How well do first-principles methods describe β-V4As3?

Volume: calculated: DFT (r2SCAN) 15.53 Å³/atom; DFT (PBEsol) 14.33 Å³/atom | expt.: 15.09 Å³/atom (diffraction)